Simulation summary

Formula & Space group & Functional & Volume [Å³ per atom] & lab value \\
\hline
Si2ON2 & Cmc21 & rVV10 & 12 & volume 11.76 Å³/atom (diffraction) \\
orthorhombic LaNi$_{12}$B$_{6}$ & Cmc2$_{1}$, #36 & vdW-DF2 & 11 & volume 10.37 Å³/atom (diffraction) \\
C15 HoRh$_{2}$ & - & HSEsol & 17 & volume 17.06 Å³/atom (diffraction) \\
Ti2SnC MAX phase & P63/mmc & DFT (LDA) & 14 & - \\